Computed values

r2SCAN meta-GGA predicts that rhombohedral TlInSeS [R3m, No. 160] has a B<sub>0</sub> of 49 GPa. r2SCAN meta-GGA gives tetragonal Ga<sub>2</sub>GeAs [P-4m2, No. 115] a B<sub>0</sub> of 63 GPa. r2SCAN meta-GGA predicts that rhombohedral rubidium platinum sulfide (Rb<sub>4</sub>Pt<sub>3</sub>S<sub>5</sub>) [R-3, No. 148] has a B<sub>0</sub> of 26 GPa. r2SCAN meta-GGA gives triclinic gallium titanium vanadium oxide (Ga<sub>11</sub>Ti<sub>2</sub>V<sub>11</sub>O<sub>48</sub>) [P1, No. 1] a B<sub>0</sub> of 171 GPa. r2SCAN meta-GGA predicts that Ba3Sc2IrO9 [P-3m1] has a B<sub>0</sub> of 138 GPa. r2SCAN meta-GGA predicts that trigonal strontium calcium magnesium telluride (Sr<sub>6</sub>Ca<sub>2</sub>MgTe<sub>9</sub>) [P-3m1, No. 164] has a B<sub>0</sub> of 37 GPa. r2SCAN meta-GGA predicts that orthorhombic Nb-Mo-Tc compound Nb<sub>3</sub>Mo<sub>2</sub>Tc<sub>3</sub> [Pmmm, No. 47] has a B<sub>0</sub> of 256 GPa. r2SCAN+rVV10 gives VS3 [P21/m] a B<sub>0</sub> of 43 GPa. r2SCAN meta-GGA predicts that orthorhombic barium magnesium zinc sulfide (BaMgZnS<sub>3</sub>) [Pmn2<sub>1</sub>, No. 31] has a B<sub>0</sub> of 49 GPa. r2SCAN meta-GGA predicts that hexagonal strontium nickel hydride (SrNiH<sub>3</sub>) [P6<sub>3</sub>/mmc, No. 194] has a B<sub>0</sub> of 77 GPa. r2SCAN meta-GGA predicts that tetragonal iron nickel silicide (Fe<sub>5</sub>Ni<sub>4</sub>Si<sub>18</sub>) [I4/mmm, No. 139] has a B<sub>0</sub> of 187 GPa. r2SCAN meta-GGA predicts that rhombohedral ordered Ga<sub>1.5</sub>Al<sub>0.5</sub>O<sub>3</sub> [R-3, No. 148] has a B<sub>0</sub> of 217 GPa. r2SCAN meta-GGA predicts that behierite (TaBO<sub>4</sub>) has a B<sub>0</sub> of 300 GPa. r2SCAN meta-GGA predicts that Al2S3 [R-3c] has a B<sub>0</sub> of 106 GPa. Experiment gives VN (Fm-3m) a bulk modulus of 267.7 GPa (film, from elastic constants measured by line-focus acoustic microscopy). r2SCAN meta-GGA predicts that hexagonal vanadium nitride (VN) [P6<sub>3</sub>mc, No. 186] has a B<sub>0</sub> of 245 GPa. r2SCAN meta-GGA gives orthorhombic hafnium tantalum nitride (HfTaN<sub>2</sub>) [Pbcm, No. 57] a B<sub>0</sub> of 312 GPa. r2SCAN meta-GGA predicts that orthorhombic CsTi<sub>6</sub>Ge<sub>2</sub>Si<sub>4</sub>Te<sub>6</sub> [Fmmm, No. 69] has a B<sub>0</sub> of 35 GPa. r2SCAN meta-GGA gives monoclinic radium indium selenide (RaIn<sub>4</sub>Se<sub>7</sub>) [Pc, No. 7] a B<sub>0</sub> of 23 GPa. r2SCAN+rVV10 predicts that Mg3CdSb8 [C222] has a B<sub>0</sub> of 36 GPa. r2SCAN+U predicts that monoclinic lutetium bismuth molybdenum oxide (Lu<sub>3</sub>BiMo<sub>2</sub>O<sub>12</sub>) [P2/c, No. 13] has a B<sub>0</sub> of 166 GPa. r2SCAN+rVV10 predicts that orthorhombic Ta-Pd compound TaPd<sub>2</sub> [Immm, No. 71] has a B<sub>0</sub> of 233 GPa. r2SCAN meta-GGA gives hexagonal In<sub>2</sub>GaAl<sub>2</sub>O<sub>6</sub>N [P6<sub>3</sub>mc, No. 186] a B<sub>0</sub> of 203 GPa. r2SCAN+rVV10 predicts that tetragonal titanium cobalt tin telluride (Ti<sub>2</sub>Co<sub>2</sub>SnTe) [I-42d, No. 122] has a B<sub>0</sub> of 153 GPa. DFT-LDA gives Na2Pd3B [P6/mmm] a B<sub>0</sub> of 75 GPa. r2SCAN+rVV10 gives trigonal bismuth rhodium sulfide (BiRh<sub>3</sub>S<sub>6</sub>) [P-31c, No. 163] a B<sub>0</sub> of 75 GPa. r2SCAN+rVV10 gives trigonal copper nickel telluride (Cu<sub>7</sub>Ni<sub>2</sub>Te<sub>12</sub>) [P-31m, No. 162] a B<sub>0</sub> of 41 GPa. r2SCAN meta-GGA predicts that LiTaNb2HO3 [P4/mmm] has a B<sub>0</sub> of 237 GPa. r2SCAN meta-GGA predicts that triclinic KNaSnSi<sub>3</sub>As<sub>6</sub> [P-1, No. 2] has a B<sub>0</sub> of 35 GPa. r2SCAN+U gives rhombohedral bismuth nickel oxide (BiNiO<sub>3</sub>) [R3, No. 146] a B<sub>0</sub> of 137 GPa. r2SCAN meta-GGA gives rhombohedral WB<sub>6</sub>O<sub>12</sub> [R-3, No. 148] a B<sub>0</sub> of 48 GPa. r2SCAN meta-GGA gives rhombohedral Y<sub>2</sub>SnO<sub>2</sub>S<sub>2</sub> [R-3m, No. 166] a B<sub>0</sub> of 99 GPa. r2SCAN meta-GGA predicts that monoclinic bismuth titanium oxide (Bi<sub>4</sub>Ti<sub>3</sub>O<sub>12</sub>) [Pc, No. 7] has a B<sub>0</sub> of 84 GPa.